Formula & Space group & Case & Theory & Remark & Result & experimental value \\
\hline
Na2LiGaAs2 & Cmce & neutral Li-on-Na antisite (site 2 of 2), 24-atom cell & HSE06@PBE & - & calculated maximum gap around the Fermi energy 1.289 eV; calculated energy gap between occupied and unoccupied states 1.289 eV & - \\
orthorhombic ordered Hf0.25Ti0.75O2 & Immm & - & PBE+U & - & calculated maximum gap around the Fermi energy 2.266 eV; calculated energy gap between occupied and unoccupied states 2.266 eV & - \\
orthorhombic ordered Hf0.5Zr0.5O2 & Cmmm & Cu on the Zr site, 1/4 substitution & HSE06 & doubtful: a hybrid seldom loses a moment, so this one has probably kept a false state from its start & calculated maximum gap around the Fermi energy 4.019 eV; calculated energy gap between occupied and unoccupied states 0.000 eV; total magnetization of the cell 0.012 Bohr magnetons; largest on-site spin moment 0.061 Bohr magnetons & - \\
trigonal Mg1 O3 Zn2 & P3m1 & neutral vacant O site (site 6 of 6), 48-atom supercell & HSE06@PBE & - & calculated maximum gap around the Fermi energy 1.607 eV; calculated energy gap between occupied and unoccupied states 1.607 eV & Mg1 O3 Zn2 (alloy, P63mc): band gap 3.99 eV (film, optical transmission) \\
trigonal ordered Mg0.5Cd0.5S & P3m1 & P on the S site (next to 3 Cd and 1 Mg), 1/18 substitution & PBE+D3(BJ) & - & calculated maximum gap around the Fermi energy 1.556 eV; calculated energy gap between occupied and unoccupied states 0.000 eV & - \\
rhombohedral B6 P1 & R-3m & - & PW91 & - & calculated maximum gap around the Fermi energy 2.502 eV; calculated energy gap between occupied and unoccupied states 2.502 eV & band gap 3.3 eV (300 K, indirect) \\
orthorhombic ordered Ge0.25Si0.75O2 & Immm & - & HSE06@PBE & - & calculated maximum gap around the Fermi energy 5.892 eV; calculated energy gap between occupied and unoccupied states 5.892 eV & - \\
Sb2 Se2 Te1 & - & neutral Sb-on-Se antisite in a sheet, 35-atom supercell & PBEsol & - & calculated maximum gap around the Fermi energy 0.677 eV; calculated energy gap between occupied and unoccupied states 0.000 eV & - \\
wurtzite AlAs & P63mc & - & AM05 & - & calculated maximum gap around the Fermi energy 1.653 eV; calculated energy gap between occupied and unoccupied states 1.653 eV & AlAs (cubic, F-43m): band gap 2.16 eV (indirect) \\
trigonal ordered AlSe0.25S0.75 & P3m1 & Cl on the Se site, 1/4 substitution & PBE+D3(BJ) & doubtful: the moment doesn't fit the electron count, so bands are partly filled on this k-mesh & calculated maximum gap around the Fermi energy 0.799 eV; calculated energy gap between occupied and unoccupied states 0.000 eV & - \\
Sb2 Se3 & - & As on the Se site (site 2 of 3) in a sheet, dopant: As, 8.33% & LDA & - & calculated maximum gap around the Fermi energy 0.621 eV; calculated energy gap between occupied and unoccupied states 0.000 eV & - \\
trigonal Be1 Mg1 O2 & P3m1 & neutral vacant O site (next to 3 Be and 1 Mg), 36-atom supercell & HSE06@PBE & - & calculated maximum gap around the Fermi energy 3.588 eV; calculated energy gap between occupied and unoccupied states 2.590 eV & - \\
α-cristobalite-like CO2 & P4_12_12 & - & HSE06 & - & calculated maximum gap around the Fermi energy 8.878 eV; calculated energy gap between occupied and unoccupied states 8.878 eV & - \\
monoclinic As2 Se3 & C2/m & neutral vacant Se site (site 1 of 3), 30-atom supercell & HSE06@PBE & - & calculated maximum gap around the Fermi energy 1.022 eV; calculated energy gap between occupied and unoccupied states 1.022 eV & undoped As2 Se3 (amorphous): optical gap 1.73 eV (optical absorption and reflectivity) \\
thenardite (Na2SO4) & - & - & r2SCAN & - & calculated maximum gap around the Fermi energy 5.939 eV; calculated energy gap between occupied and unoccupied states 5.939 eV & - \\
monoclinic Na2 P1 S3 & C2/m & Ca on the Na site (site 2 of 2), 1/12 substitution & PBEsol & - & calculated maximum gap around the Fermi energy 2.212 eV; calculated energy gap between occupied and unoccupied states 0.000 eV & - \\
ZnCd3S4 & P-43m & neutral Cd interstitial, 32-atom cell & r2SCAN & - & calculated maximum gap around the Fermi energy 1.127 eV; calculated energy gap between occupied and unoccupied states 1.127 eV & - \\
Al2SeS & P-6m2 & - & HSE06 & - & calculated maximum gap around the Fermi energy 2.011 eV; calculated energy gap between occupied and unoccupied states 2.011 eV & - \\
zinc-blende SiC & - & - & HSE03 & - & calculated maximum gap around the Fermi energy 2.033 eV; calculated energy gap between occupied and unoccupied states 2.033 eV & band gap 2.36 eV (3C, 298 K) \\
tetragonal ordered Cs0.5Rb0.5Cl & P4/mmm & - & HSE06 & - & calculated maximum gap around the Fermi energy 6.018 eV; calculated energy gap between occupied and unoccupied states 6.018 eV & - \\
tetragonal ordered Cd0.5Hg0.5Br2 & P-4m2 & Ag on the Cd site, (001)-oriented, in-plane biaxial strain of +2%, 1 of 4 sites doped & PBE+D3(BJ) & doubtful: the moment doesn't fit the electron count, so bands are partly filled on this k-mesh & calculated maximum gap around the Fermi energy 1.453 eV; calculated energy gap between occupied and unoccupied states 0.000 eV & - \\
monoclinic ordered In0.5Ga1.5O3 & Cm & neutral vacant O site (site 4 of 6), 30-atom supercell & PBEsol+D3 & - & calculated maximum gap around the Fermi energy 0.710 eV; calculated energy gap between occupied and unoccupied states 0.710 eV & In0.5Ga1.5O3 (alloy): band gap 4.55 eV (film) \\
trigonal ordered Cd0.25Zn0.75O & P3m1 & - & HSE06@PBE & - & calculated maximum gap around the Fermi energy 1.766 eV; calculated energy gap between occupied and unoccupied states 1.766 eV & Cd0.25Zn0.75O (alloy, P63mc): band gap 2.46 eV (film, near-band-edge luminescence) \\
monoclinic ordered In0.6Ga0.4P0.8As0.2 & Cm & neutral As-on-P antisite (site 3 of 4), 30-atom supercell & PBE+D3(BJ) & - & calculated maximum gap around the Fermi energy 0.572 eV; calculated energy gap between occupied and unoccupied states 0.572 eV & - \\
trigonal S2 Se4 Sn3 & P3m1 & Bi on the Sn site (site 2 of 3), 1/12 substitution & PBE & - & calculated maximum gap around the Fermi energy 0.314 eV; calculated energy gap between occupied and unoccupied states 0.000 eV & - \\
CuGaI4 & C2/m & Si substituting for Ga, 25% Si & PBE+D3(BJ) & - & calculated maximum gap around the Fermi energy 1.218 eV; calculated energy gap between occupied and unoccupied states 0.000 eV & - \\
monoclinic Hf1 Mg1 O7 Si2 & C2 & B on the Si site, 1/6 substitution & PBE & - & calculated maximum gap around the Fermi energy 4.370 eV; calculated energy gap between occupied and unoccupied states 0.258 eV & - \\
monoclinic ordered Si0.5Ge2.5N4 & Pm & - & HSE06 & - & calculated maximum gap around the Fermi energy 3.818 eV; calculated energy gap between occupied and unoccupied states 3.818 eV & - \\
monoclinic Al4 N5 Y1 & C2/m & Cd on the Al site (6-fold site), 1/24 substitution & r2SCAN & - & calculated maximum gap around the Fermi energy 2.353 eV; calculated energy gap between occupied and unoccupied states 0.000 eV & - \\
rhombohedral Al3 As1 B2 P4 & R3m & - & r2SCAN+D3(BJ) & - & calculated maximum gap around the Fermi energy 0.744 eV; calculated energy gap between occupied and unoccupied states 0.744 eV & - \\
rhombohedral Al2 N7 Sc2 Y3 & R3m & S on the N site (site 2 of 7), 1/21 substitution & r2SCAN & - & calculated maximum gap around the Fermi energy 0.755 eV; calculated energy gap between occupied and unoccupied states 0.000 eV & - \\
Cr1 Ge1 Te3 & - & two-dimensional structure & HSE06 & - & calculated maximum gap around the Fermi energy 0.975 eV; calculated energy gap between occupied and unoccupied states 0.975 eV; largest on-site spin moment 3.362 Bohr magnetons & - \\